DFT results

[GW (G₀W₀@HSE06)] monoclinic O₉Pb₂SrTi₃ [Pm, no. 6], neutral point defect V_{O} (site 6 of 9), supercell of 30 atoms (remark: doubtful): theoretical largest energy gap near the Fermi level = 2.033 eV
[HSE06] RbMnCl2Br [I4/mcm], neutral Br vacancy, 30-atom cell (remark: doubtful: the moment doesn't fit the electron count, so bands are partly filled on this k-mesh): theoretical largest energy gap near the Fermi level = 3.726 eV, theoretical energy gap between occupied and unoccupied states = 0.000 eV, total spin moment per cell = 0.752 μB, highest spin magnetic moment among all atomic sites = 4.534 μB
[DD-RSH-CAM] Bi4Sb2Se3Te6 [P3m1], neutral Bi vacancy (site 2 of 4), 45-atom cell: theoretical largest energy gap near the Fermi level = 0.358 eV, theoretical energy gap between occupied and unoccupied states = 0.000 eV
[PBEsol] orthorhombic ordered Cd₀.₂₅Zn₀.₇₅O [Pmm2, no. 25], point defect Al_{Zn} (site 2 of 2), 1/12 substitution: theoretical largest energy gap near the Fermi level = 0.240 eV, theoretical energy gap between occupied and unoccupied states = 0.000 eV; vs experiment: Cd0.25Zn0.75O (alloy, P63mc): band gap 2.46 eV (film, near-band-edge luminescence)
[LDA] johachidolite (AlB₃CaO₇): theoretical largest energy gap near the Fermi level = 5.188 eV, theoretical energy gap between occupied and unoccupied states = 5.188 eV
[HISS] rhombohedral Cl₆KNaSn₂ [R3, no. 146], neutral point defect Na_{Sn} (6-fold site), supercell of 30 atoms: theoretical largest energy gap near the Fermi level = 2.427 eV, theoretical energy gap between occupied and unoccupied states = 1.137 eV, total spin moment per cell = 1 μB, highest spin magnetic moment among all atomic sites = 0.311 μB
[PBEsol0] tetragonal Cd₂HgS₂Se [I-4m2, no. 119], neutral point defect Hg_{Cd}, supercell of 30 atoms: theoretical largest energy gap near the Fermi level = 1.831 eV, theoretical energy gap between occupied and unoccupied states = 1.831 eV
[PBEsol] rhombohedral Ba₃O₈V₂ [R-3m, no. 166], point defect Sr_{Ba} (10-fold site), Sr doping level: 8.33%: theoretical largest energy gap near the Fermi level = 3.737 eV, theoretical energy gap between occupied and unoccupied states = 3.737 eV; vs experiment: undoped Ba3O8V2 (R-3m): optical gap 3.57 eV (powder, diffuse reflectance edge)
[PBEsol0] tetragonal GeHg₂Se₄ [I-4, no. 82], neutral point defect V_{Ge}, supercell of 35 atoms: theoretical largest energy gap near the Fermi level = 1.937 eV, theoretical energy gap between occupied and unoccupied states = 1.937 eV; vs experiment: undoped GeHg2Se4 (I-4): optical gap 1.17 eV (at an unstated temperature, by diffuse reflectance)
[B1WC] monoclinic LaO₄V, point defect P_{V}, P doping level: 25%: theoretical largest energy gap near the Fermi level = 5.034 eV, theoretical energy gap between occupied and unoccupied states = 5.034 eV; vs experiment: undoped LaO4V (monoclinic monazite, P21/c): band gap 3.5 eV (powder)
[HISS] monoclinic GeNa₂Se₃ [P2₁/c, no. 14], point defect P_{Se} (site 2 of 3), 1/12 substitution: theoretical largest energy gap near the Fermi level = 1.855 eV, theoretical energy gap between occupied and unoccupied states = 1.855 eV, total spin moment per cell = 1 μB, highest spin magnetic moment among all atomic sites = 0.432 μB; vs experiment: undoped GeNa2Se3 (P21/c): band gap 2.6 eV (absorption edge in optical transmission)
[PBEsol] rhombohedral AlIn₂N₅Sc₂ [R-3m, no. 166], neutral point defect V_{In}, supercell of 40 atoms: theoretical largest energy gap near the Fermi level = 1.381 eV, theoretical energy gap between occupied and unoccupied states = 0.000 eV